Simulation summary

At the DFT (PBEsol) level, TaSiCSn [P3m1] shows a ΔE$_f$ of 0.59 eV per atom.

At the DFT (PBEsol) level, Sc2Ga2SiO8 [C2/m] shows a computed E$_g$^dir of 2.991 eV.

At the DFT (PBEsol) level, Al$_2$AsP [R3m] shows a directional harmonic mean hole mass ⟨1/m$_h$*⟩⁻¹ of 0.277 m_e, a Voigt–Reuss–Hill shear modulus of 42.31 GPa, an E$_{Hill}$ of 107.7 GPa, a C11 of 143.9 GPa and a C12 of 51.33 GPa.

At the DFT (PBEsol) level, CrRh$_2$O$_4$ [Fd$\bar{3}$m] (remark: doubtful) shows an average volume per atom of 10.7 Å³/atom.

At the DFT (PBEsol) level, YGaN2 [R-3m] (on the lattice of ScGaN2) (remark: without LO-TO splitting) shows a highest-frequency Γ mode without LO–TO splitting of 696 1/cm.

Experiment gives NaBr (Fm-3m) a band gap of 7.1 eV. At the GW (G0W0@PBE) level, rock-salt sodium bromide shows a computed E$_g$^dir of 6.799 eV.

Experimentally, Ni2SiO4 (Fd-3m) has a volume of 9.30 Å³/atom (293 K, diffraction). According to DFT (PBEsol), Ni2SiO4 [Fd-3m] has an average volume per atom of 9.2 Å³/atom.

According to DFT (PBEsol), InGaPAs [P3m1] ((0001)-plane biaxial strain: +1.2%) (remark: without LO-TO splitting) has a highest-frequency Γ mode without LO–TO splitting of 313 1/cm.

At the PBE+D3(BJ) level, Ca2MgZn3O6 [R3] (-1% biaxial strain in the (0001) plane) shows a directional harmonic mean hole mass ⟨1/m$_h$*⟩⁻¹ of 2.177 m_e.

According to MACE-MPA-0 (machine-learned potential), HfTi$_3$VN$_5$ [Cm] has an average volume per atom of 9.9 Å³/atom.

At the rigid-ion Morse (force field) level, cassiterite (tin dioxide) (+3% strain along the [001] axis, no transverse cell relaxation) shows a frequency of the lowest Γ-point optical mode (negative values denote imaginary frequencies) of 166.4 1/cm.

In experiments on RbCl (Fm-3m), the density is 2.8 g/cm³ (cubic, given as specific gravity) and a = 6.57 Å (NaCl structure). According to DFT (r2SCAN), rock-salt RbCl [Fm-3m] has a crystallographic density D$_x$ of 2.776 g/cm3, a mean nearest-neighbour distance of 3.307 angstrom, a unit-cell edge length a of 6.614 angstrom and a Rb-site bond length averaged over the 6 nearest neighbours of 3.307 angstrom.

At the DFT (PBE) level, rock-salt tantalum carbide (remark: without LO-TO splitting) shows a highest-frequency Γ mode without LO–TO splitting of 540 1/cm.

At the HSE06@PBE level, a sheet of BiSbSe3 shows an IP of 5.67 eV.

At the mBJ level, GaAlAsSb [Pmm2] shows a computed bandgap energy of 0.86 eV.

When HfO2 (P21/c) is measured, the volume is 11.53 Å³/atom (diffraction). At the PET-OMAD-S (machine-learned potential) level, HfO2 [Pbcn] shows an average volume per atom of 12.0 Å³/atom.